First-principles data

AM05 gives NbN (space group Fm-3m) a computed band gap Eg of 0.00 eV. Measurements on it find a band gap of 0 eV (a metal, no gap).

HSE06@PBE gives a (111)-oriented K2Te surface (space group Fm-3m, #225) (9.5 Å thick film) a computed band gap Eg of 2.73 eV.

r2SCAN+rVV10 predicts that an atomically thin sheet of BiSbSe2Te (space group C2/m, #12) (2-layer) has a computed band gap Eg of 0.72 eV. Measurements on bulk BiSbSe2Te (tetradymite solid solution, R-3m) find a band gap of 0.3 eV (77 K, scanning tunneling spectroscopy).

PBEsol predicts that CsMgCl3 (space group P6_3/mmc, #194) has a computed band gap Eg of 5.23 eV. In the lab, it shows a band gap of 8.5 eV.

PW91 gives a (010)-oriented Nb3TiO8 surface (space group Cmmm, #65) (10.4 Å thick film) a computed band gap Eg of 0.00 eV.

PBEsol gives a (100)-oriented LaAgOS surface (space group P4/nmm, #129) (16.4 Å thick film) a computed band gap Eg of 1.18 eV.

GW (G0W0@PBE) gives YScIn2N4 (space group P2/m) a computed band gap Eg of 2.82 eV.

PW91 gives ordered Cd0.5Zn0.5Se (space group P-4m2, #115) a computed band gap Eg of 0.80 eV. In the lab, Cd0.5Zn0.5Se (alloy, F-43m) shows a band gap of 2.1 eV (experimental value quoted from Adachi's 2009 compilation).

LDA predicts that a (11-20)-oriented ordered Ga0.5Al0.5As0.5Sb0.5 surface (space group R3m, #160) (4.2 Å thick film) has a computed band gap Eg of 1.50 eV.

HSE06@PBE predicts that an atomically thin sheet of 2H-SnS2 (2-layer) has a computed band gap Eg of 2.31 eV. In the lab, SnS2 (P-3m1) shows a band gap of 2.27 eV (monolayer).

HSE06@PBE predicts that an atomically thin sheet of Mg2ZnCl6 (space group C2/m, #12) (2-layer) has a computed band gap Eg of 6.37 eV.

r²SCAN gives a (001)-oriented Na2Be2O3 surface (space group P2_1/c, #14) (7.4 Å thick film) a computed band gap Eg of 3.59 eV.